{"compound": "Sc₂CuAuGa₂", "space_group": "Pmc2₁", "method": "PET-MAD-S 1.6 (machine-learned potential)", "V/N [Å³/atom]": 17.3}
{"compound": "ordered Hf₀.₈Zr₀.₂S₂", "space_group": "P3̄m1", "system": "substitutional Sn on the Hf site (site 2 of 2), site fraction 1/12", "method": "DD-r2SCANH", "calculated width of the largest electronic gap close to E_F [eV]": 1.520, "calculated occupied-unoccupied gap [eV]": 1.520}
{"compound": "IrCuO₄", "space_group": "I4₁md", "system": "(110) facet, 6.6 Å thin film", "method": "DFT-LDA", "density of states N(E) averaged over approximately E_F ± 0.2 eV [states/eV per atom]": 0.707}
{"compound": "LaUAs₂", "space_group": "P4/mmm", "system": "(110) facet, 8.8 Å thin film", "method": "GGA-PBEsol", "E_vac − E_F [eV]": 3.36}
{"compound": "KBr₂", "space_group": "C2/m", "system": "(010) facet, 7.4 Å thin film", "method": "TASK", "E_vac − E_VBM [eV]": 6.16}
{"compound": "RbTlIn₂Cl₄", "space_group": "P2/m", "method": "HSE", "V/N [Å³/atom]": 34.8}
{"compound": "Cu₂AlGaSe₂Te₂", "space_group": "C2", "method": "PET-OMat-S (machine-learned potential)", "formation energy [eV per atom]": -0.41}
{"compound": "Ba4PdCuZn2", "space_group": "P-6m2", "system": "Ga substituting for Zn (next to 3 Pd), 1 in 8", "method": "MACE-MPA-0 (machine-learned potential)", "substitution energy [eV]": -0.38}
{"compound": "HfVO₄", "space_group": "P2₁/c", "system": "(010) facet, 7.7 Å thin film", "method": "GGA-PBEsol", "total magnetic moment per atom [Bohr magnetons per atom]": 0.11}
{"compound": "Hf₄AuGeN₂", "space_group": "P6̄m2", "system": "neutral missing Au atom, vs. pure elements, 32 atoms/cell", "method": "WC", "remark": "doubtful: it includes the strain energy of another functional's geometry", "defect formation enthalpy ΔH_f [eV]": 2.71}
{"compound": "Cu₂ZnGeTe₄", "space_group": "I4̄2m", "system": "substitutional Ag on the Cu site, site fraction 1/8", "method": "GGA-PBEsol", "calculated occupied-unoccupied gap [eV]": 0.000, "calculated width of the largest electronic gap close to E_F [eV]": 0.261}
{"compound": "Zr₆PdTe₂", "space_group": "P31m", "method": "r²SCAN", "density of states N(E) averaged over approximately E_F ± 0.4 eV [states/eV per atom]": 0.642}
{"compound": "α-FeMoO4", "space_group": "C2/m", "system": "Bi substituting for Fe (site 1 of 2), 1 in 4", "method": "HSE", "substitution energy [eV]": 3.04}
{"compound": "Sc5CuSe5S3", "space_group": "Cm", "method": "HSE", "hole effective mass (harmonic mean over directions) [m0]": 0.679, "mixing energy relative to Sc₅CuS₈ and Sc₅CuSe₈ in the F4̄3m structure [meV/atom]": 1.966}
{"compound": "monoclinic ZrO₂", "space_group": "P2₁/c", "system": "substitutional Rh on the Zr site, site fraction 1/8", "method": "HSE", "remark": "doubtful", "calculated width of the largest electronic gap close to E_F [eV]": 1.929, "measured": "undoped ZrO2 (P21/c): band gap = 5.5 eV"}
{"compound": "Hf₂Ni₄ZnGa", "space_group": "P3̄m1", "system": "(112̄0) facet, 10.1 Å thin film", "method": "vdW-DF3-opt2", "density of states N(E) averaged over approximately E_F ± 0.2 eV [states/eV per atom]": 0.648}
{"compound": "Hf₂C", "space_group": "R3̄m", "method": "r²SCAN", "a-axis length [Å]": 3.282, "cell length c [Å]": 15.70, "mass density [g/cm³]": 12.55, "average nearest-neighbour interatomic distance [Å]": 2.262, "minimum nearest-neighbour distance [Å]": 2.262}
{"compound": "Sr₂RuAlO₆", "space_group": "Fm3̄m", "method": "GGA-PBEsol", "remark": "not the ground state; doubtful: the moment doesn't fit the electron count, so bands are partly filled on this k-mesh", "density of states N(E) averaged over approximately E_F ± 0.4 eV [states/eV per atom]": 0.305, "spin polarisation in the vicinity of the Fermi level [%]": 2.66, "maximum spin magnetic moment on a single atom [μ_B]": 1.568}
{"compound": "Ir₃Pt", "space_group": "I4/mmm", "system": "substitutional Ni on the Pt site, site fraction 1/8", "method": "PET-OMat-S (machine-learned potential)", "substitution energy [eV]": -0.14}
{"compound": "Cu2SiTe4", "space_group": "I-42m", "system": "I substituting for Te, 5% I", "method": "HSE", "density of states N(E) averaged over approximately E_F ± 0.4 eV [states/eV per atom]": 0.497}
{"compound": "Ti₂NbMo₅", "space_group": "I4/mmm", "system": "neutral Nb-on-Mo antisite defect (next to 8 Mo), simulation box of 32 atoms", "method": "rVV10", "density of states N(E) averaged over approximately E_F ± 0.4 eV [states/eV per atom]": 1.047}
{"compound": "Cu₂Te", "space_group": "C2/m", "system": "neutral missing Te atom, 24-atom supercell, Te-rich conditions", "method": "mBEEF", "remark": "doubtful: it includes the strain energy of another functional's geometry", "defect formation enthalpy ΔH_f [eV]": 1.46}
{"compound": "Ti2FeRuAl4", "space_group": "P-4m2", "method": "vdW-DF2", "mixing energy relative to TiRuAl₂ and TiFeAl₂ in the F4̄3m structure [meV/atom]": 2.556}
{"compound": "MoCoRhCu", "space_group": "I4̄m2", "method": "r²SCAN", "calculated energy gap [eV]": 0.00}
{"compound": "CaGe₂O₅", "space_group": "P1̄", "system": "substitutional Cr on the Ca site, site fraction 1/4", "method": "HSE", "remark": "doubtful", "calculated width of the largest electronic gap close to E_F [eV]": 2.426}
{"compound": "ScPt₃Ga₃", "space_group": "R3̄", "method": "GGA-PBEsol", "V/N [Å³/atom]": 16.3}
{"compound": "HfTa₂Nb₂", "system": "slab model of the (0001) surface, thickness: approx. 10 Å, indexing: ordered cell, substitution: Ti for outermost Ta", "method": "PBEsol+DMFT", "long-time d-shell moment in the paramagnet (maximum over sites) [μ_B]": 0.565, "largest instantaneous d-electron local moment [μ_B]": 1.796, "mass enhancement m*/m": 1.245}
{"compound": "Rb₂YScS₄", "space_group": "P3̄m1", "system": "(112̄0) facet, 3.9 Å thin film", "method": "DFT-LDA", "electron affinity χ [eV]": 2.66}
{"compound": "Cs₂K₂HgAs₂", "space_group": "R3̄m", "system": "neutral missing K atom, simulation box of 28 atoms", "method": "GGA-PBEsol", "remark": "doubtful", "total spin magnetic moment of the cell [μ_B]": 0.249, "maximum spin magnetic moment on a single atom [μ_B]": 0.021}
{"compound": "BaGa₂Se₄", "space_group": "Cccm", "system": "substitutional P on the Se site (site 1 of 2), site fraction 1/16", "method": "GGA-PBEsol", "substitution energy [eV]": 2.28}
{"compound": "In4NAs3", "space_group": "P21", "system": "neutral In vacancy (site 4 of 4), 32-atom cell, from the pure elements", "method": "HSE", "remark": "doubtful: it includes the strain energy of another functional's geometry", "defect formation enthalpy ΔH_f [eV]": 1.71}
{"compound": "Mg₂AuGaSe₄", "space_group": "I4̄2m", "system": "neutral missing Ga atom, simulation box of 32 atoms", "method": "HSE", "calculated occupied-unoccupied gap [eV]": 0.000, "maximum spin magnetic moment on a single atom [μ_B]": 0.274}